yttrium scandium aluminum oxide Y<sub>2</sub>ScAlO<sub>6</sub> in P-6m2, hexagonal, (11-20) surface plane, film thickness 5.3 Å; DFT-PBEsol; ionization potential: 4.87 eV
scandium gallium aluminum oxide ScGa<sub>2</sub>AlO<sub>6</sub> in R3, rhombohedral; SevenNet-l3i5 (machine-learned potential); ΔH<sub>f</sub>: -2.52 eV atom⁻¹
aluminum nitride AlN in P-6m2, hexagonal, two-dimensional crystal, 3-layer stack; HSE06@PBE; ionization potential: 5.92 eV; vs expt.: AlN (P63mc): ionisation energy = 9.5 eV (air-exposed epitaxial film, unchanged after sputter and anneal, synchrotron ARUPS)
WSeTe, sheet; DFT-r2SCAN; CBM depth below vacuum: 3.38 eV
(11-20) CCrMoN surface in P-6m2, hexagonal, film thickness 5.5 Å; DFT-PBEsol (remark: doubtful); WF: 4.23 eV
Mn2CoCuSb2 in R3m, neutral Co vacancy, 24-atom cell; DFT-PBE; N(E) within ~0.4 eV of E<sub>F</sub>: 0.390 states/eV per atom; degree of spin polarisation around E<sub>F</sub>: 35.23 %; total magnetic moment per cell: 32.97 Bohr magnetons; maximum spin magnetic moment on a single atom: 3.826 Bohr magnetons
CrGeTe<sub>3</sub>, substitutional aluminum on the chromium site in a sheet, substituted fraction x = 1/6; DFT-PBEsol; maximum spin magnetic moment on a single atom: 2.994 Bohr magnetons
(100) MgO<sub>3</sub>Si surface in C2/m, monoclinic, film thickness 20.7 Å; DFT-PBE; ionization potential: 6.48 eV
indium gallium selenide InGa<sub>3</sub>Se<sub>4</sub>, two-dimensional crystal; DFT-PBE (remark: doubtful); ionization potential: 5.80 eV
ZnGa2S4, Cu substituting for Zn in a sheet, 1 in 4; PBE+D3; WF: 4.71 eV
(11-20) theta-NTa surface in P-6m2, hexagonal, film thickness 10.2 Å; DFT-PBE; N(E) within ~0.2 eV of E<sub>F</sub>: 0.421 states/eV per atom
MnFe2Co3P3 in Amm2; DFT-PBEsol; ΔH<sub>f</sub>: -0.67 eV atom⁻¹
(010) Al<sub>3</sub>AsBi<sub>3</sub>In surface in Cm, monoclinic, film thickness 8.9 Å; DFT-PBEsol; surface energy γ: 0.40 J/m^2
(11-20) Hf<sub>2</sub>NP surface in R-3m, rhombohedral, film thickness 5.1 Å; DFT-PBE; mean NN distance: 2.324 Å; film thickness (nucleus to nucleus): 4.108 Å; shortest interatomic distance: 2.198 Å
L10 FePt in P4/mmm; DFT-PBEsol; magnetization M: 1.59 μ_B/atom; vs expt.: net moment = 1.7 μB/atom
KSbF6 in P42/mcm; SevenNet-0 (machine-learned potential); ΔH<sub>f</sub>: -2.55 eV atom⁻¹